| Formula | Symmetry | System | Theory | Remark | Result | experiment |
|---|---|---|---|---|---|---|
| CsF6HgY | P312, #149 | -1% axial strain in the [0001] direction | PBEsol | without LO-TO splitting | highest phonon wavenumber at q = 0 (without LO–TO splitting) 442 cm-1 | - |
| La2NaO3S3Ta | Pc, #7 | - | r2SCAN | doubtful: the cell and its end members may not have kept one structure | ΔE_mix vs. P21/c NaLa2TaO6 and P21/c NaLa2TaS6 36.50 meV/atom | - |
| GeO4Ti | Cc, #9 | under biaxial strain of -1% in the (100) plane | HSE06 | - | cell volume per atom 21.1 Å3/atom | - |
| α-zirconium | P63/mmc, #194 | strained +3% in shear between [11-20] and [0001] | rev-vdW-DF2 | - | DOS near EF (about ±0.2 eV) 1.110 states/eV per atom; mean Fermi velocity ⟨vF⟩ 2.934 10⁵ m/s; energy relative to the unstrained structure 1.360 meV/atom; shear stress τ 0.644 GPa | - |
| Ba2LaO6Sb | Fm-3m, #225 | in the Ba2YSbO6 lattice | HSE06 | - | theoretical band gap 6.09 eV | - |
| MgNb2Ni3 | P4/mmm, #123 | in the MgNb2Ir3 lattice | r2SCAN | without LO-TO splitting | highest phonon wavenumber at q = 0 (without LO–TO splitting) 199 cm-1 | - |
| indium monotelluride | Fm-3m, #225 | -3% axial strain in the [111] direction | N12 | - | cell volume per atom 29.4 Å3/atom | unstrained InTe (Fm-3m): volume = 29.22 Å³/atom (diffraction) |
| AgFPbSe | P4/nmm, #129 | - | N12 | - | theoretical band gap 1.27 eV | - |
| Cu2ZnI3Cl | Cm | - | HSE06 | - | heat of formation -0.66 eV per atom | - |
| HfZrS3Se | Cm | - | r2SCAN+D3(BJ) | - | a 13.53 angstrom; unit-cell edge length b 3.681 angstrom; unit cell dimension c 6.369 angstrom; mass density 5.280 g/cm3; average distance from each atom to its closest neighbor 2.563 angstrom; β angle of the conventional unit cell 118.1 ° | - |
| As3Hf2Sn | P-4m2, #115 | - | PBEsol | - | lowest q = 0 optical phonon frequency ν_opt (minus sign if imaginary) 66.12 cm-1; basal-plane resistivity due to electron-phonon scattering at 300 K 24.11 μΩ cm; c-axis electron-phonon resistivity at 300 K 102.1 μΩ cm; λ 0.472; electron mean free path at 300 K 6.752 nm | - |
| PtS4Se2Zr2 | P3m1, #156 | - | r2SCAN+D3(BJ) | - | lowest q = 0 optical phonon frequency ν_opt (minus sign if imaginary) 23.37 cm-1 | - |
| B2 AlCo | Pm-3m | - | HISS | doubtful | theoretical band gap 0.00 eV | band gap = 0 eV (metallic, no gap) |
| Cu3Au-type GeMn3 | - | under biaxial strain of -1% in the (001) plane | PET-OMat-S (machine-learned potential) | without LO-TO splitting | highest phonon wavenumber at q = 0 (without LO–TO splitting) 311 cm-1 | - |
| B4NbTa2Zr | Pmm2, #25 | - | PBEsol | - | bulk resistivity at room temperature 15.2 μΩ cm | - |
| Be2S4Se3Zn5 | R3m, #160 | - | PET-OMAD-S (machine-learned potential) | - | GH 34.70 GPa; Young's modulus (Voigt–Reuss–Hill average) 89.95 GPa; second-order elastic constant C11 119.9 GPa; second-order elastic constant C12 53.20 GPa; second-order elastic constant C13 41.61 GPa; second-order elastic constant C33 150.8 GPa | - |